At the r2SCAN+rVV10 level, HfMn₅O₆ [P6̄] (remark: not the ground state) shows an E_form of -1.99 eV per atom.

According to WC, the SrLaAgSe₃(100) surface [P2₁/m] (7.6 Å thick) (remark: doubtful: it includes the strain energy of another functional's geometry) has an E_surf of 0.80 J/m².

According to DFT (PBEsol), MoNiAu₂ [P4mm] has a lowest zone-center optical phonon frequency (negative if imaginary) of 64.55 cm⁻¹.

According to DFT (PBEsol), the TiTa₈(110) surface [I4/mmm] (13.9 Å thick) has an E_surf of 2.57 J/m².

At the AM05 level, the Al(Cd) defect (site 4 of 5) in Cd₅S₂Se₃ [Cm] (1 out of 15) (remark: doubtful: the moment doesn't fit the electron count, so bands are partly filled on this k-mesh) shows a total magnetization of the cell of 0.552 μB and a highest spin magnetic moment among all atomic sites of 0.033 μB.

At the DFT (PBEsol) level, Li₂Si₃GeAs₆ [P1] shows a shear sound speed (polycrystalline) of 2.468 km s⁻¹ and a θ_D from elastic constants of 294.3 K.

At the SevenNet-l3i5 (machine-learned potential) level, CsMgZn₃P₃ [Pmm2] shows a mean atomic volume of 22.7 Å^3/atom.

At the r2SCAN+SOC level, the Pd(Au) defect in Ba₂AuAg₃Sn₄ [P4̄m2] (1 out of 4) shows a density of electronic states g(E) within roughly 0.4 eV on either side of the Fermi level of 0.464 states/eV per atom.

At the DFT (PBEsol) level, Mg₂SeS₅ [C2/c] shows a density of electronic states g(E) within roughly 0.4 eV on either side of the Fermi level of 0.369 states/eV per atom.

At the OFR2 level, NaErO₂ [R3̄m] shows a net magnetization of 0.75 μB/atom.

At the r2SCAN meta-GGA level, the TiNb₂Zn₆(101̄0) surface [P6/mmm] (6.3 Å thick) shows a density of electronic states g(E) within roughly 0.2 eV on either side of the Fermi level of 0.923 states/eV per atom.

According to HSE06 hybrid DFT, P substituting for Se in chalcopyrite AgAlSe2 [I-42d] (1 in 16) has a calculated largest energy gap near the Fermi level of 1.291 eV, a calculated ε(lowest unoccupied) − ε(highest occupied) of 0.943 eV, a total magnetization of the cell of 1 μB and a highest spin magnetic moment among all atomic sites of 0.342 μB. In experiments on undoped AgAlSe2 (I-42d), the band gap is 2.7 eV (powder, diffuse reflectance).

According to HISS, the MgSn₅Te₆(010) surface [C2/m] (13.2 Å thick) has a calculated lowest direct bandgap of 1.089 eV.

At the DFT (PBEsol) level, MgPbSnSe₃ [P3m1] shows a mean atomic volume of 25.2 Å^3/atom.

According to HSE06 hybrid DFT, a neutral O interstitial in Zr4O [R-3] (30-atom cell, Zr-rich) (remark: doubtful: it includes the strain energy of another functional's geometry) has a formation energy of 0.40 eV.

At the DFT-LDA level, the Fe(Hg) defect in montroydite (HgO) [Pnma] (1 out of 16) (remark: doubtful: the moment doesn't fit the electron count, so bands are partly filled on this k-mesh) shows a total magnetization of the cell of 4.798 μB and a highest spin magnetic moment among all atomic sites of 3.914 μB.